Simulation summary

## SnGe3Se4 (space group Pm)
PBE0 results
calculated minimum direct band gap: 1.954 eV

## ZnAl2O4 spinel (space group Fd-3m), -2.4% uniaxial strain along [001]
WC results
calculated minimum direct band gap: 3.794 eV

## BaSnCO (space group P3m1), constrained to the PbSnCO lattice
DFT-LDA results
calculated minimum direct band gap: 0.793 eV

## rock-salt LiCl (space group Fm-3m)
GW (G₀W₀@PBE) results
calculated minimum direct band gap: 9.097 eV
measured: band gap 9.5 eV (NaCl structure, approximate value)

## cubic BAs
MS2 results
calculated minimum direct band gap: 3.917 eV
measured: smallest direct gap 4.12 eV (298 K, ellipsometry)

## LaGeNO₂ (space group I2₁2₁2₁)
HSE06 hybrid DFT results
calculated minimum direct band gap: 1.116 eV

## CsHgAs₃O₆ (space group R3)
HSE06@PBE results
calculated minimum direct band gap: 3.058 eV

## ordered ZrS₁.₂₅Se₀.₇₅, 2D sheet, both in-plane lattice constants changed by +1.6%
DFT (PBE) results
calculated minimum direct band gap: 0.916 eV

## HfSnSSe₃ (space group P3m1), (0001)-plane biaxial strain: +3%, cell clamped out of plane
HSE06@PBE results
calculated minimum direct band gap: 1.794 eV

## Sn₂ZnO₃ (space group C2/m)
HSE06@PBE results
calculated minimum direct band gap: 2.407 eV

## CuAu-ordered Ga₀.₅Al₀.₅N (space group P4̄m2), -1.5% (110) biaxial strain
GW (G₀W₀@PBE) results
calculated minimum direct band gap: 3.903 eV

## PbO (space group Cmc21), on the lattice of SnO
r2SCAN meta-GGA results
calculated minimum direct band gap: 2.097 eV
measured: unstrained PbO (P4/nmm): smallest direct gap 2.84 eV (300 K, optical absorption)

## InGa3Te2Se2 (space group P3m1), -1.6% biaxial strain in the (0001) plane
HSE06@PBE results
calculated minimum direct band gap: 1.228 eV

## ordered Ga₀.₇₅In₀.₁₂₅Al₀.₁₂₅N (space group P4̄2m), -1% (001) biaxial strain
HSE06@PBE results
calculated minimum direct band gap: 2.803 eV

## ordered Sc₀.₅In₀.₅N (space group P4/mmm), +1% strain along [110], no Poisson relaxation
LAK results
calculated minimum direct band gap: 1.457 eV

## ordered In₀.₄Ga₀.₄Al₀.₂As (space group Cm), uniaxially strained by +0.5% along [001]
DFT (PBEsol) results
calculated minimum direct band gap: 0.165 eV

## PbAl₂HfO₆ (space group Imm2), -3% (010) biaxial strain
HSE06@PBE results
calculated minimum direct band gap: 4.824 eV

## double perovskite Ba₂CaWO₆ (space group Fm3̄m), constrained to the Sr₂CaWO₆ lattice
DFT-LDA results
calculated minimum direct band gap: 2.873 eV
measured: unstrained Ba2CaWO6 (I4/m): band gap 3.6 eV (powder, diffuse reflectance)

## 2H-WSe2 (space group P63/mmc), -1% biaxial strain in the (0001) plane
r2SCAN0 results
calculated minimum direct band gap: 3.112 eV
measured: WSe2 (P63/mmc): smallest direct gap 1.69 eV (as the energy of the A exciton, extrapolated to 0 K, by reflectance contrast spectroscopy, on a flake 20 nm thick)

## ordered CdTe₀.₇₅Se₀.₂₅ (space group P4̄3m), -1% (111) biaxial strain
DFT-LDA results
calculated minimum direct band gap: 0.220 eV

## ordered Ga₀.₇₅Al₀.₂₅N (space group P3m1), P = 5 GPa
HSE06@PBE results
calculated minimum direct band gap: 3.867 eV
measured: Ga0.75Al0.25N (alloy, P63mc): band gap 3.95 eV (film, 106 nm, 300 K, spectroscopic ellipsometry)

## B₂AsSb (space group P4̄m2)
GW (G₀W₀@PBE) results
calculated minimum direct band gap: 1.383 eV

## HfPtSi (space group F4̄3m)
PBE0 results
calculated minimum direct band gap: 3.664 eV

## ordered CdS₀.₂₅Se₀.₅Te₀.₂₅ (space group Pm)
HSEsol results
calculated minimum direct band gap: 1.230 eV

## 2H-AgInO₂
GW (G₀W₀@PBE) results
calculated minimum direct band gap: 2.219 eV
measured: AgInO2 (3-layer polytype, R-3m): smallest direct gap 3.0 eV (powder, diffuse reflectance)

## ordered Mg₀.₅Zn₀.₅O (space group Cm)
PBE0@PBE results
calculated minimum direct band gap: 4.572 eV
measured: Mg0.5Zn0.5O (alloy, P63mc): band gap 4.5 eV (film)

## In3GaTe4, sheet
HSE06@PBE results
calculated minimum direct band gap: 1.914 eV

## LuAlO₃ (space group R3c), -0.8% (0001) biaxial strain
DFT (PBEsol) results
calculated minimum direct band gap: 5.284 eV

## Ca₂VN₃ (space group C2/c), (001)-plane biaxial strain: +2.25%, cell clamped out of plane
DFT (PBEsol) results
calculated minimum direct band gap: 1.795 eV

## CaMg2Bi2 (space group P-3m1), +1% uniaxial strain along [1-100]
GW (G₀W₀@PBEsol) results
calculated minimum direct band gap: 0.970 eV

## Pb₂SiSe₄ (space group P2₁/c), (001)-plane biaxial strain: +1.5%, cell clamped out of plane
DFT-LDA results
calculated minimum direct band gap: 1.524 eV

## β-SiBr₄, +0.5% (100) biaxial strain
HSE06@PBE results
calculated minimum direct band gap: 5.444 eV